Calculated properties

Compound; Symmetry; Case; expt.; Theory; ΔHf [eV per atom]
CuScSe2; P-3m1, #164; -; -; r2SCAN+rVV10; -1.2
BaCuZn12; Fm-3c, #226; -; -; DFT-r2SCAN; -0.2
NaCa3Mg8P7S; P3m1; -; -; DFT-HSE06; -1.1
ordered Zr1.75Ti0.25Ni; Imma, #74; -; -; DFT-r2SCAN; -0.2
calcium pyrovanadate; P-1, #2; -; formation enthalpy -3083 kJ/mol, or -2.905 eV/atom (298 K, Kubaschewski's thermochemical tables); DFT-r2SCAN; -3.0
aluminium antimonate; I41md, #109; -; -; DFT-r2SCAN; -2.3
HfN5Tm4; I4/m, #87; -; -; DFT-r2SCAN; -2.1
ZnPdIn2Te4; I-42m; -; -; DFT-r2SCAN; -0.4
IrBeB3; Pmn21; -; -; DFT-HSE06; -0.2
HfIrLuRh; F-43m, #216; -; -; DFT (LDA); -0.9
witherite (barium carbonate); Pnma, #62; -; formation enthalpy -1218.8 kJ/mol (298 K); DFT-r2SCAN; -2.5
Mg2Os4Si5; Ibam, #72; -; -; DFT-r2SCAN; -0.2
CMoN2Ta2; P3m1, #156; -; -; DFT-r2SCAN; -0.9
RbPrSe4; C2; -; -; r2SCAN+rVV10; -1.3
F6HfHg; R-3, #148; -; -; DFT-r2SCAN; -3.1
Ga2Lu4O9; P21/c, #14; -; -; DFT-HSE06; -3.1
As9P2Rb3; Pbcn, #60; -; -; r2SCAN+rVV10; -0.3
TiNb2W2C5; R-3m; -; -; DFT-r2SCAN; -0.5
Ge3Mo2; P-4c2, #116; -; -; DFT-r2SCAN; 0.1
Rb4PbTiO6; C2/m; -; -; r2SCAN+U; -2.0
GaMoNb4Sn2; I4/mcm, #140; -; -; r2SCAN+rVV10; -0.3
AlIrSe3; R3m, #160; -; -; r2SCAN+rVV10; -0.6
Cs4KNiO4; P21/c, #14; -; -; r2SCAN+U; -1.2
Si20C3; Pm-3n; -; -; DFT-r2SCAN; 0.2
BiCs3SrTe3Zr; P-1, #2; -; -; DFT-r2SCAN; -1.2
Ag3CuSi2Te6; P-1, #2; -; -; r2SCAN+rVV10; 0.0
pyrite-type zinc dioxide; -; -; formation enthalpy -300 kJ/mol; r2SCAN+rVV10; -0.9
Al2Si7C7N2; Cmc21; -; -; DFT-r2SCAN; -0.6
MnFeCoSi; P42/mmc; -; -; DFT-r2SCAN; -0.3
BaCu2K4O4; P41212, #92; no spin; -; r2SCAN+U; -1.4
C4Ta5; I4/m, #87; -; -; DFT-r2SCAN; -0.7
LuGa3; P63/mmc; -; LuGa3 (Pm-3m): formation enthalpy -209 kJ/mol (high-temperature direct synthesis calorimetry); DFT-r2SCAN; -0.5